crystal  symmetry  system  experiment  functional  remark  result
Te2 Zr1  R-3m  -  -  r²SCAN+D3(BJ)  -  volume per atom 32.0 Å³ per atom
Al1 B1 In2 N4  I-4  [110] axis strained uniaxially by +2%  -  HSE06 hybrid DFT  -  theoretical smallest valence-to-conduction band gap at the same k-point 2.513 eV
ordered Mg₀.₅Zn₀.₅Se₀.₅Te₀.₅  R3m  -  -  SevenNet-l3i5 (machine-learned potential)  -  bulk modulus B 44 GPa
K1 O6 Sr1 Ti2  P4/mmm  -  -  OFR2  -  formation energy -2.86 eV atom⁻¹
Ba1 O3 Pd1  P6₃mc  -  -  PBEsol+U  -  average high-frequency dielectric constant 5.709; static refractive index n(0) averaged over directions 2.389
Cu1 K1 S1  Pnma  -  -  SCAN+rVV10  doubtful  hole effective mass (harmonic mean over directions) 0.976 m_0
cubic BAs  -  -  -  r2SCAN meta-GGA  -  static relative permittivity 9.4
N1 S1  P2₁/c  P = 6 GPa  -  M06-SX  doubtful: a label or description may not fit the structure that was computed  theoretical smallest valence-to-conduction band gap at the same k-point 3.078 eV
wurtzite InAs  P6₃mc  (0001)-plane biaxial strain: -3%  -  DFT-LDA  -  energy difference ΔE with respect to the unstrained lattice 20.70 meV per atom; mean in-plane stress σ∥ (positive = tensile) -4.168 GPa
ordered Ba₀.₅Sr₀.₅CaGe  Pmn2₁  same cell size and shape as BaSrCa₂Sn₂  -  HSE06 hybrid DFT  -  mean NN distance 3.291 angstrom; average distance from the Ge site to its 9 nearest neighbors 3.508 angstrom
SrCa2CuN  P4/mmm  -  -  r2SCAN meta-GGA  -  density of states within about 0.2 eV of the Fermi energy 0.561 states/eV per atom; orientationally averaged unscreened plasma frequency 3.344 eV; ħω_p,ab 3.303 eV; intraband plasma frequency ωp (E ∥ c) 3.425 eV; direction-averaged resistivity scaling figure of merit (ρ0λ) 21.33 10⁻¹⁶ Ω m²; ρλ perpendicular to the c-axis 21.97 10⁻¹⁶ Ω m²
Cl1 Hg1  I4/mmm  -  -  rev-vdW-DF2  -  lowest zone-centre optic mode frequency (negative when imaginary) 38.66 cm^-1
O6 Pd2 Ra1 Sr1  P3m1  -  -  r2SCAN meta-GGA  -  conduction-band effective mass 3.28 m_0
Li2Tl2STe3  C2  -0.5% biaxial strain in the (001) plane  -  HSE06 hybrid DFT  -  theoretical smallest valence-to-conduction band gap at the same k-point 1.350 eV; energy difference ΔE with respect to the unstrained lattice 0.216 meV per atom; mean in-plane stress σ∥ (positive = tensile) -0.222 GPa
Heusler FeCo₂Ge  -  -  net moment = 1.44 μB/atom  MS-PBEl  -  magnetic moment per atom 1.50 μB per atom
Ga2 Gd1 Ir2  I4/mmm  [001] axis strained uniaxially by -1%  -  PET-OMat-S (machine-learned potential)  without LO-TO splitting  highest-frequency Γ mode without LO–TO splitting 265 cm^-1
delafossite AgInO₂  R-3m  (11-20)-plane biaxial strain: -1.6%  unstrained AgInO2 (3-layer polytype, R-3m): band gap = 2.05 eV (powder, diffuse reflectance)  r²SCAN-L  -  theoretical energy gap 0.59 eV
As2 F2 Hf1 O6  P-3m1  -  -  r²SCAN+D3(BJ)  without LO-TO splitting  highest-frequency Γ mode without LO–TO splitting 1033 cm^-1
Ag1 Cd1 Zr2  P4/mmm  -  -  HSE06 hybrid DFT  -  volume per atom 20.7 Å³ per atom
Al2 I1 Na1 S3  Cm  -  -  r2SCAN meta-GGA  -  minimum distance from Na to its nearest neighbors 2.736 angstrom; maximum first-shell Na–neighbour separation r_max 2.785 angstrom
BaNbNO2  P4mm  -  -  MACE-MPA-0 (machine-learned potential)  -  volume per atom 14.9 Å³ per atom
Al1 Au2 Ti1  P4/mmm  -  -  r2SCAN meta-GGA  doubtful  average Fermi velocity 5.962 10⁵ m/s
Al1 Ta8  I4/mmm  (001)-plane biaxial strain: +1%  -  BEEF-vdW  -  volume per atom 18.2 Å³ per atom
ordered Mg₀.₂Zn₀.₈S₀.₂Se₀.₈  I-4m2  -  -  DFT (PBEsol)  -  volume per atom 22.4 Å³ per atom